| Formula | Symmetry | Case | experiment | Method | Remark | Result |
|---|---|---|---|---|---|---|
| RbTlSc$_{2}$Se$_{4}$ | P$\bar{6}$m2 | - | - | SevenNet-0 (machine-learned potential) | without LO-TO splitting | ω$_{max}$(Γ) 244 cm-1 |
| AuAlTi$_{2}$O$_{6}$ | P4/mmm | - | - | PBEsol | - | E$_{f}$ -1.9 eV per atom |
| In$_{2}$CN$_{2}$O$_{2}$ | P6$_{3}$/mmc | - | - | r2SCAN | - | C33 232.2 GPa; C44 11.16 GPa; VRH Poisson's ratio 0.437; v$_{L}$ (polycrystal) 5.519 km s⁻¹; transverse acoustic velocity v$_{T}$ in polycrystalline form 1.852 km s⁻¹; Debye temperature Θ$_{D}$ from the average sound velocity 269.9 K |
| Mg$_{3}$Al$_{2}$SiO$_{8}$ | Cm | +0.5% equibiaxial strain in (010) | - | HSE06 | - | calculated bandgap 5.3 eV |
| Mn$_{5}$Co$_{6}$Si | Immm | - | - | BEEF-vdW | - | net magnetization 1.7 μB per atom |
| FeB$_{2}$ | P6/mmm | - | - | LDA+SOC | - | electronic DOS in a window of about ±0.2 eV centered on the Fermi energy 0.685 states/eV per atom; Fermi velocity averaged over the Fermi surface 3.206 10⁵ m/s; maximum local spin moment 0.531 Bohr magnetons |
| NiBeZn$_{2}$S$_{4}$ | I$\bar{4}$2m | - | - | HSE06 | - | maximum local spin moment 1.409 Bohr magnetons |
| Zr$_{2}$RuSi$_{2}$ | Immm | - | - | vdW-DF | - | electronic DOS in a window of about ±0.2 eV centered on the Fermi energy 0.585 states/eV per atom |
| CaZrSiGeO7 | P1 | -2.4% biaxial strain in the (001) plane, other dimensions held | - | r2SCAN | doubtful: two programs disagree under PBEsol | strain energy 15.41 meV/atom |
| Rb$_{2}$I$_{3}$BrF$_{2}$ | I4mm | - | - | PBEsol | - | cell volume per atom 33 Å3/atom |
| LaFe$_{4}$Al$_{8}$ | I4/mmm | -1.5% equibiaxial strain in (001) | - | SevenNet-l3i5 (machine-learned potential) | - | cell volume per atom 15 Å3/atom |
| COS | R3m | - | - | MACE-MPA-0+D3(BJ) (machine-learned potential) | - | cell volume per atom 23 Å3/atom |
| Ba2BiTaO6 | C2/m | -3% uniaxial strain along [010] | - | HSE06 | doubtful | orientationally averaged effective hole mass (harmonic average) 0.402 m₀ |
| strontium scandium ruthenium oxide Sr2ScRuO6 | Fm-3m | - | Sr2ScRuO6 (P21/c): ordered moment 1.97 μB (for Ru, 3 K, neutron powder diffraction) | optPBE-vdW | not the ground state | electronic DOS in a window of about ±0.4 eV centered on the Fermi energy 0.257 states/eV per atom; spin polarization near E$_{F}$ 26.68 %; maximum local spin moment 1.776 Bohr magnetons |
| Cd$_{5}$ZnS$_{2}$Te$_{4}$ | Cm | +3% equibiaxial strain in (001) | - | PET-OMat-S (machine-learned potential) | - | cell volume per atom 33 Å3/atom |
| Au$_{5}$Bi | P2/m | - | - | r2SCAN | - | E$_{f}$ 0.1 eV per atom |